r2SCAN predicts that PtAs (space group P-3m1) has a shear modulus of 33 GPa and a Young's modulus of 92 GPa. the bands' velocities (r2SCAN, with PBEsol's spin-orbit correction) predicts that orthorhombic VW (space group Cmmm) has a plasma energy in r2SCAN of 6.94 eV. r2SCAN predicts that Ca2LaAgF8 (space group P4/mmm) has a density of 4.53 g/cm³, an energy above competing phases of 39 meV/atom and a cohesive energy of 5.28 eV/atom. r2SCAN, harmonic predicts that tetragonal W2CuAl5 (space group P-4m2) (element: W) has a root-mean-square displacement of W along one axis at 298 K by r2SCAN of 0.05 Å. phonons alone in r2SCAN, at 300 K predicts that orthorhombic V3CP (space group Cmcm) has a mean free path of electrons at 300 K in r2SCAN of 2.3 nm. r2SCAN+U predicts that monoclinic Au2V2O7 (space group C2/c) has a bulk modulus of 33 GPa. r2SCAN gives monoclinic manganese bismuth selenide (space group C2/m) a largest atomic moment of 4.40 μB, a magnetisation of 0.00 T and a lead of parallel spins over the best other order of -12 meV per magnetic atom. Measurements on it find an ordered moment of 3.45 μB (single crystal, for Mn, 4.2 K, single-crystal neutron diffraction). r2SCAN predicts that orthorhombic Sc3HfO4 (space group Cmmm) has a net moment of 0.0 μB/atom. r2SCAN predicts that dhcp praseodymium has an energy of formation of 0.0 eV/atom. r2SCAN predicts that Bi6CoO12 (space group P-1) has a bulk modulus of 70 GPa. r2SCAN predicts that tetragonal MgZnGa2(111) (space group P4/mmm) has a work function of 4.0 eV. r2SCAN+rVV10 gives orthorhombic AcIn4 (space group Imma) a net moment of 0.0 μB/atom. r2SCAN predicts that tetragonal Fe4Ni5 (space group I4/mmm) has an energy of formation of -0.1 eV/atom. r2SCAN+rVV10 gives tetragonal CuGaI4 (space group P-42c) a change of the mean refractive index with pressure of 67.80 10⁻³ per GPa, a largest stress-optic coefficient of 61.25 per TPa, a largest acousto-optic figure of merit for longitudinal sound of 129.02 10⁻¹⁵ s³/kg and a largest Brillouin figure n⁷p²/ρv of 1313 10⁻⁹ m² s/kg. PBEsol gives orthorhombic Zr3S (space group Cmcm) a volume of 19 Å³/atom. r2SCAN gives filled skutterudite BaRu4Sb12 a net moment of 0.0 μB/atom. r2SCAN gives hexagonal W5Si3N (space group P63/mcm) a volume of 13 Å³/atom. r2SCAN+rVV10 gives corundum-type Mg4Nb2O9 an energy of formation of -3.0 eV/atom. In the lab, it shows a formation enthalpy of -4424 kJ/mol (powder, DSC heat of reaction of MgO with Nb2O5). r2SCAN predicts that monoclinic Sc2WC2 (space group C2/m) has a volume of 14 Å³/atom. r2SCAN gives orthorhombic Sc4MgAg3 (space group Pmmm) a volume of 21 Å³/atom. r2SCAN gives triclinic Cu2InAlSe2S2 (space group P1) an energy of formation of -0.7 eV/atom. Boltzmann equation in r2SCAN gives Be2SnSiAs4 (space group I-4) a share of the lattice thermal conductivity that is tunnelling between modes at 300 K by the Boltzmann equation in r2SCAN of 0.12 %, a ratio of the lattice thermal conductivity in r2SCAN at 300 K in the best direction to that in the worst of 1.22, a lattice thermal conductivity in r2SCAN at 300 K in the worst direction of 30.19 W/(m K), a mean width of the phonons, as a share of their frequency, in r2SCAN at 300 K of 0.3 % and a mean lattice thermal conductivity at 300 K by the Boltzmann equation in r2SCAN of 34.70 W/(m K). strained cells' stresses (r2SCAN) gives MgZn4Te5 (space group I-4) (temperature: 900, bands: hse06, carriers: holes, doping: 19) a longitudinal modulus, as AMSET was given it of 76 GPa. r2SCAN predicts that Hf2N (space group Pnnm) has a phonon-limited resistivity at 300 K along the best direction of 17.38 μΩ cm, a ratio of the highest to the lowest resistivity by direction of 2.49, a phonon-limited resistivity at 77 K by Ziman's formula in r2SCAN of 3.78 μΩ cm, a rise of the phonon-limited resistivity with temperature at 300 K in r2SCAN of 0.404 % per K, a Drude lifetime of the electrons at 300 K in r2SCAN of 10.9 fs and a plasma energy in r2SCAN of 4.00 eV.